Computed values

ordered PbZr$_{0.5}$Ti$_{0.5}$O$_3$ (No. 38); DFT-PBEsol; harmonic average of the effective mass of holes over crystal directions 0.511 mₑ
MgTiO$_3$ (magnesium titanium trioxide) (No. 74); CHGNet 0.3.0 (machine-learned potential); volume 10.4 A^3/atom [observed: MgTiO3 (R-3): volume = 10.26 Å³/atom (diffraction)]
Ag2CuSn (P-6m2), at 4 GPa; PET-OMAD-S (machine-learned potential); volume 16.8 A^3/atom
Ta$_2$O$_5$ (ditantalum pentoxide) (No. 65), started as Cmmm; PBEsol0; computed direct band gap 4.870 eV [observed: Ta2O5 (Amm2): band gap = 4.0 eV (powder, diffuse reflectance)]
O$_5$TaV (No. 11); r2SCAN+rVV10; computed E$_g$ 2.06 eV
Cu$_5$In$_3$O$_4$ (No. 8), at 1.5 GPa; DFT-PBEsol; volume 15.2 A^3/atom
ordered TiS$_{1.5}$Se$_{0.5}$ (No. 156), -1.5% biaxial strain in the (0001) plane; DFT (LDA); computed E$_g$ 0.00 eV
Si$_5$Sn (No. 119), -3.6% uniaxial strain along [100], other dimensions held; DFT-PBE (remark: doubtful: the gap is so narrow that the bands may be crossed or inverted); computed direct band gap 0.072 eV
alpha-ditin pyrophosphate, +1.5% biaxial strain in the (001) plane; PBE0@PBE; computed direct band gap 5.179 eV
LaMg$_5$Y$_4$ (No. 123), -1.5% uniaxial strain along [100], other dimensions held; DFT-PBE; mean nearest-neighbour distance 3.287 angstrom; min. La–1NN distance 3.419 angstrom; first-shell La bond distance (max.) 3.996 angstrom
GeO$_6$Zr$_2$ (No. 164); MACE-MPA-0 (machine-learned potential); volume 10.7 A^3/atom
ZrTi3Si3Ge (Pm), -0.75% biaxial strain in the (001) plane; DFT-PBE; volume 15.9 A^3/atom
CsFeS2 (Immm); DFT-r2SCAN; magnetic moment per atom 0.00 μB per atom
ilmenite-type lithium metaniobate; DFT-PBEsol; volume 11.0 A^3/atom [observed: volume = 11.26 Å³/atom (diffraction)]
zincblende Si$_{0.5}$Ge$_{0.5}$; DFT-PBE (remark: without LO-TO splitting); maximum zone-center phonon frequency (no LO-TO splitting) 399 cm-1 [observed: Si0.5Ge0.5 (diamond-type random alloy, Fd-3m): highest zone-centre phonon = 490 cm⁻¹ (film, 300 K, Raman scattering)]
ordered SnMoS$_{0.5}$Se$_{3.5}$ (No. 156); PET-OMat-S (machine-learned potential) (remark: doubtful: it includes the strain energy of another functional's geometry); ΔE$_f$ -0.27 eV atom⁻¹
face-centered cubic cobalt metal, +1% biaxial strain in the (110) plane; DFT-PBEsol; magnetic moment per atom 1.68 μB per atom [observed: unstrained Co (fcc, Fm-3m): saturation moment per atom = 1.7 μB (bulk phase value)]
Hf3Zr3Si2O16 (C2); DFT-PBE; calculated density 7.132 g cm⁻³; mean nearest-neighbour distance 1.896 angstrom; lattice parameter along the a axis 11.48 angstrom; lattice parameter b 4.973 angstrom; c 9.995 angstrom; conventional unit-cell parameter β 113.9 degrees
Al$_2$Bi$_3$In (No. 119); PET-MAD-S 1.6+D3(BJ) (machine-learned potential); stiffness matrix element C44 30.10 GPa; isotropic Poisson ratio (VRH) 0.282; polycrystalline longitudinal elastic wave velocity v$_l$ 3.360 km/s; speed of sound (shear waves, polycrystal) 1.851 km/s; Debye characteristic temperature from elastic data 190.1 K
B1 aluminium antimonide; DFT-PBE (remark: without LO-TO splitting); maximum zone-center phonon frequency (no LO-TO splitting) 162 cm-1 [observed: AlSb (F-43m): highest zone-centre phonon = 319 cm⁻¹ (infrared reststrahlen reflectivity)]
Ag$_3$CuNi$_2$Sn$_2$ (No. 115), +1.6% biaxial strain in the (001) plane; DFT-PBEsol; lattice parameter along the a axis 4.243 angstrom; c 6.848 angstrom; calculated density 9.991 g cm⁻³; mean nearest-neighbour distance 2.700 angstrom; min. Sn–1NN distance 2.673 angstrom; first-shell Sn bond distance (max.) 3.259 angstrom
Ge$_3$Si$_2$Sn (No. 9); PET-OMat-S (machine-learned potential); bulk modulus B$_0$ 61 GPa
Li$_2$O$_2$Pd (No. 71); DFT-PBEsol; volume 10.3 A^3/atom [observed: volume = 10.41 Å³/atom (diffraction)]
Bi$_2$GeSnTe$_5$ (No. 1), P1 order with 44% unlike pairs; SCAN (remark: doubtful: it includes the strain energy of another functional's geometry); ΔE$_f$ -0.10 eV atom⁻¹